Computed values

WMoAl10 [P312], neutral Al vacancy (site 2 of 5), 36-atom cell, from the pure elements by PBE → formation energy 1.81 eV
Ga2NP [#156] by PBE+D3(BJ) → density of states within about 0.2 eV of the Fermi level 0.080 states/eV per atom
BeZn2S3 [#156], (11-20) facet, 3.7 Å thick by LDA (remark: doubtful: it includes the strain energy of another functional's geometry) → surface energy 0.52 J/m2
In3GaTeSe3 [#156], neutral interstitial Ga (Ga_{i}), 32-atom cell, chemical potentials of the pure elements by PBEsol+D3(BJ) (remark: doubtful: it includes the strain energy of another functional's geometry) → formation energy 0.88 eV
Pb6Te2SSe3 [#8] by r2SCAN → volume 32.2 Å³/atom
Ba2NbSnO6 [P4/mmm] by PBE (remark: doubtful) → density of states within about 0.4 eV of the Fermi level 0.154 states/eV per atom
TaNb3As4P4 [#8] by PBEsol → density of states within about 0.4 eV of the Fermi level 0.144 states/eV per atom, energy of mixing from NbAsP and TaAsP in the Cm structure -4.187 meV/atom
ZrNbC2 [#166], neutral Nb monovacancy (V_{Nb}), 28-atom host supercell by LDA → density of states within about 0.4 eV of the Fermi level 0.289 states/eV per atom
anti-NiAs-type NbN, (11-20) facet, 8.9 Å thick by PBE → work function 3.57 eV [expt.: NbN (phase not stated): work function = 3.92 eV]
GaAl5As6 [#25], substitutional Ge impurity at the As site (Ge_{As}) (site 3 of 4), on 1 of 24 sublattice sites by PBEsol (remark: doubtful) → substitution energy 1.52 eV
HfZrN2 [P-6m2], neutral N vacancy, 36-atom cell by PBEsol → mean outward shift of the defect site's first shell of neighbours 0.038 Å, largest shift of a host atom 0.082 Å
Al4N3F3 [#5] by PET-MAD-S 1.6 (machine-learned potential) → volume 9.7 Å³/atom
wurtzite AlN [#186], (11-20) facet, 7.8 Å thick by PBE+D3 (remark: doubtful: it includes the strain energy of another functional's geometry) → surface energy 2.74 J/m2
Sc3InAl2N6 [#156], neutral Al monovacancy (V_{Al}) (site 2 of 2), 48-atom host supercell by PBEsol (remark: doubtful: the moment doesn't fit the electron count, so bands are partly filled on this k-mesh) → net spin moment of the cell 2.25 μB, largest spin moment on one atom 0.373 μB
NiAl2 [#164] by r2SCAN → density of states within about 0.4 eV of the Fermi level 0.408 states/eV per atom
ZrSnS4 [#10] by PBE+D3(BJ) → lattice constant a 5.747 Å, lattice constant b 3.637 Å, lattice constant c 6.388 Å
zincblende AlAs [#216] by PBE → volume 23.5 Å³/atom [expt.: volume = 22.67 Å³/atom (diffraction)]
zincblende ZnS [#216], substitutional I impurity at the S site (I_{S}), on 1 of 16 sublattice sites by PET-OMAD-S (machine-learned potential) → substitution energy 1.60 eV
CaSO4 [#180], neutral interstitial S (S_{i}), 36-atom cell, chemical potentials of the pure elements by PET-OMat-S (machine-learned potential) → formation energy 2.51 eV
PbBrI [#160], 2D sheet, 2 monolayers by rev-vdW-DF2 (remark: doubtful) → ionization potential 6.96 eV
GaAlNAs [#160], (11-20) facet, 3.5 Å thick by PBE → calculated band gap 2.22 eV
In6Al4As8SbP [#1] by LDA (remark: doubtful: the gap is so narrow that the bands may be inverted) → hole mass (harmonic mean over directions) 0.069 m_e
TiPtSi2 [#31], (100) facet, 3.6 Å thick by PBE → surface energy 1.42 J/m2
Ge3Si3N8 [P31c], Al substituting for Si, 1 in 6 by PBE+D3(BJ) (remark: doubtful) → net spin moment of the cell 0.500 μB, largest spin moment on one atom 0.130 μB